Zn$_{2}$CuPdSr$_{4}$ (P-6) / HSE / theoretical band gap: 0.00 eV
Ba2ZnAl (Imm2), -1.5% biaxial strain in the (100) plane / HSE / theoretical band gap: 0.00 eV
Fr$_{2}$AsOF$_{5}$ (I4mm) / HISS / theoretical band gap: 6.11 eV
PdV$_{5}$ (C2/m), -0.75% (001) biaxial strain / GGA-PBEsol / theoretical band gap: 0.00 eV
Ag$_{6}$AsPSe$_{8}$ (Pm) / HSE (remark: doubtful: the cells may differ in a second way, such as a distortion that only some of them made, so their differences needn't come from the stated change) / theoretical band gap: 1.11 eV
VTi$_{3}$C$_{2}$P$_{2}$ (P-3m1) / HSE / theoretical band gap: 0.00 eV
ordered Zr$_{0.5}$Ti$_{1.5}$B (P-1), +1.5% (100) biaxial strain / r2SCAN+D3(BJ)-ATM / theoretical band gap: 0.00 eV
Li$_{3}$Mn$_{2}$Au$_{4}$ (C2/m) / PBEsol+DMFT / theoretical band gap: 0.00 eV
LaTiNbO6 (P-31c) / DD-PBE0 / theoretical band gap: 5.48 eV
C16H20Te2 (P-1) / HSE06+D3(BJ) / theoretical band gap: 2.84 eV
PtNi6Ge (P-6m2), spins ferromagnetic / r²SCAN / theoretical band gap: 0.00 eV
Al$_{5}$Co$_{2}$Ti (I4/mmm) / HSE12 / theoretical band gap: 0.00 eV
Mn$_{5}$Fe$_{2}$ (Immm) / GGA-PBEsol (remark: doubtful) / theoretical band gap: 0.00 eV
BiBa$_{2}$Br (R-3m), -3% (0001) biaxial strain / DD-RSH-CAM / theoretical band gap: 1.40 eV
PbMg$_{4}$SiO$_{8}$ (P3m1) / GGA-PBEsol / theoretical band gap: 2.01 eV
NbIrGa5 (P4/mmm), at 5 GPa / HSE / theoretical band gap: 0.00 eV
Li2CsICl2 (I-42m) / r²SCAN / theoretical band gap: 5.18 eV
CuSrSeF (P4/nmm), -1.5% (001) biaxial strain / DFT-LDA / theoretical band gap: 1.10 eV [experiment: CuSrSeF (P4/nmm): optical gap 2.8 eV (at an unstated temperature, by optical transmission, on a film)]
Y2TaNbPb2 (P-4m2) / HSE03 / theoretical band gap: 0.00 eV
Bi$_{2}$Te$_{3}$ (Fdd2) / HSE / theoretical band gap: 0.62 eV [experiment: Bi2Te3 (rhombohedral tetradymite, R-3m): band gap 0.15 eV (spectroscopy)]
NbVC$_{2}$ (P-6m2), under an applied pressure of 5 GPa / GGA-PBEsol / theoretical band gap: 0.00 eV
Sn$_{2}$AuPd (P-3m1), under an applied pressure of 2 GPa / r²SCAN / theoretical band gap: 0.00 eV
Ir$_{3}$PtZr$_{2}$Si$_{4}$ (P-4m2) / HSE / theoretical band gap: 0.00 eV
Mo$_{2}$V$_{3}$NbSi$_{2}$ (Pmm2), ε = +1.5% along [010], all other strain components zero / r²SCAN / theoretical band gap: 0.00 eV
LiCaP (P6$_{3}$/mmc) / r²SCAN / theoretical band gap: 1.58 eV
Ta2VO6 (P42/mnm) / HSE (remark: not the ground state) / theoretical band gap: 1.48 eV
Pb6SSe4Te (P3m1) / sX-LDA / theoretical band gap: 0.62 eV
SnHfMoS6 (P3m1) / HSE / theoretical band gap: 0.00 eV
TiTa$_{2}$SiC$_{4}$ (P3m1), -2% (10-10) biaxial strain / N12 / theoretical band gap: 0.00 eV
BiAuSr (I4$_{1}$md) / HISS+SOC / theoretical band gap: 0.00 eV
ordered WTe$_{1.75}$Se$_{0.25}$ (Cm) / rev-vdW-DF2 / theoretical band gap: 0.78 eV
HfGa$_{2}$MgN$_{4}$ (P2/m) / HSE / theoretical band gap: 2.69 eV